Calculated properties

TaHf₂ScO₈ in Immm | PBE0 (remark: without LO-TO splitting) | highest optical phonon frequency at Γ: 836 1/cm
LaTaO4 in P2/c | r2SCAN meta-GGA (remark: without LO-TO splitting) | highest optical phonon frequency at Γ: 793 1/cm; vs measured: LaTaO4 (P21/c): highest zone-centre phonon = 832 cm⁻¹ (polycrystal, 97.5% dense, infrared reflectivity fit)
zinc-blende silicon carbide | r2SCANh (remark: without LO-TO splitting) | highest optical phonon frequency at Γ: 808 1/cm; vs measured: highest zone-centre phonon = 797.5 cm⁻¹ (3C (zinc blende), 292 K, FTIR reflectance)
LiNbMoO6 in Pbcn | r2SCANh (remark: without LO-TO splitting) | highest optical phonon frequency at Γ: 996 1/cm
Sr2Be2Al2O7 in R-3m | r2SCAN+rVV10 (remark: without LO-TO splitting) | highest optical phonon frequency at Γ: 1069 1/cm
ZnAsP in Pna2₁ | r2SCANh (remark: without LO-TO splitting) | highest optical phonon frequency at Γ: 398 1/cm
Na₂KPO₄ in P4̄2₁c | r2SCAN meta-GGA (remark: without LO-TO splitting) | highest optical phonon frequency at Γ: 1076 1/cm
NaSbSe₂ in R3̄m | r2SCAN meta-GGA (remark: without LO-TO splitting) | highest optical phonon frequency at Γ: 192 1/cm